DFT results

[r2SCAN+U] F6 Fr2 Na1 Ni1 (I4/mmm): calculated band-gap energy = 1.27 eV
[HSE06 hybrid DFT] Ag2 F5 (C2/m): calculated band-gap energy = 1.72 eV
[r2SCAN meta-GGA] F6 Hg1 La1 Na1 (P3): calculated band-gap energy = 3.99 eV
[HSE06 hybrid DFT] Ag2 Pb1 S1 Se1 (I4cm): calculated band-gap energy = 0.99 eV
[HSE06 hybrid DFT] 39H-silicon carbide (P3m1): calculated band-gap energy = 2.80 eV [measured: SiC (hexagonal, P63mc): band gap = 2.86 eV (single crystal)]
[HSE06 hybrid DFT] In3 K3 O8 Rh1 (R-3m): calculated band-gap energy = 1.52 eV
[r2SCAN meta-GGA] K2 O8 Rb1 Tb1 V2 (P-3m1) (remark: 4f levels left out): calculated band-gap energy = 3.80 eV
[HSE06 hybrid DFT] Cl4 F1 K2 V1 (P4/mmm): calculated band-gap energy = 3.21 eV
[HSE06 hybrid DFT] S4 Ta3 (P6_3/m): calculated band-gap energy = 0.00 eV
[r2SCAN meta-GGA] alpha-Ti6Sn5: calculated band-gap energy = 0.00 eV [measured: Ti6Sn5 (P63/mmc): band gap = 0 eV (a metal, no gap)]
[r2SCAN meta-GGA] B4 Rh4 Th1 (P4_2/nmc): calculated band-gap energy = 0.00 eV [measured: band gap = 0 eV (a metal, no gap)]
[HSE06 hybrid DFT] Ag2 As1 Cu1 Se4 (I-4): calculated band-gap energy = 0.41 eV